Calculated properties

Task: estimate the r²SCAN+rVV10 result for barium yttrium sulfide (BaY₂S₄) (space group Cmcm, no. 63) (600 K).
Answer: lattice thermal conductivity 1.6 W/(m K), isotopically pure lattice thermal conductivity 1.6 W/(m K), lattice thermal conductivity in 100 nm grains 1.3 W/(m K), lattice thermal diffusivity 1.0 mm²/s, isochoric heat capacity 1.59 MJ/(m³ K) and heat capacity weighted anharmonic linewidth percent of frequency 3.5

Task: estimate the r²SCAN + spin-orbit coupling result for electron carriers in Ag2 Hg1 S2 Sn1 Te2 (space group Fmm2, no. 42) (remark: The undoped crystal's own electrons and holes change the coefficient by 10 μV/K or more up to 10¹⁸ per cm³ at 300 K, up to 10¹⁹ at 600 K and up to 10²⁰ at 900 K, and the second set's often at heavier doping and lower temperature too. Those values hang on the overlap, and on giving electrons and holes the same relaxation time. r2SCAN can close a real gap. HSE06 gives these bands a gap of 0.29 eV).
Answer: Seebeck coefficient at 900 K (doping 1e+18 per cm³) -24 μV/K, Seebeck coefficient at 900 K (doping 1e+19 per cm³) -40 μV/K and Seebeck coefficient at 900 K (doping 1e+20 per cm³) -108 μV/K

Task: estimate the r2SCAN result for α-NaNH₂ (remark: without LO-TO splitting).
Answer: highest zone-center phonon 3457 cm⁻¹
When NaNH2 (Fddd) is measured, the highest zone-centre phonon is 3261 cm⁻¹ (powder, 295 K, Raman spectroscopy).

Q: What does HSE06 + spin-orbit coupling give for holes in AgMg2GaSe4 (space group I-42m)?
A: The Seebeck coefficient at 300 K (doping 1e+18 per cm³) is 552 μV/K, the Seebeck coefficient at 300 K (doping 1e+19 per cm³) is 360 μV/K, the Seebeck coefficient at 300 K (doping 1e+20 per cm³) is 200 μV/K and the Seebeck coefficient at 300 K (doping 1e+21 per cm³) is 94 μV/K.

Q: What does HSE06 + spin-orbit coupling give for hole-type charge carriers in Br1 F6 Rb1 (space group R3̄m, no. 166) (remark: The holes are so heavy that they may hop rather than move in bands, which the calculation assumes)?
A: The highest power factor over relaxation time (300 K) is 14 ×10¹⁰ W/(m K² s), the highest power factor over relaxation time (600 K) is 16 ×10¹⁰ W/(m K² s) and the highest power factor over relaxation time (900 K) is 14 ×10¹⁰ W/(m K² s).

Q: What does r²SCAN+U give for Ti3V2W(PO4)6 (space group R3) (remark: without LO-TO splitting)?
A: The highest zone-center phonon is 1205 cm⁻¹.

Task: estimate the r2SCAN result for hexagonal BaTiO3 (space group P63/mmc).
Answer: bulk modulus 155 GPa
Experimentally, BaTiO3 (P4mm) has a bulk modulus of 174 GPa.

Q: What does r²SCAN+U give for sodium iron fluoride (Na₂FeF₅) (space group C2/c, no. 15) (300 K)?
A: The frequency below which heat is carried (50%) is 47 cm-1 and the frequency below which heat is carried (90%) is 263 cm-1.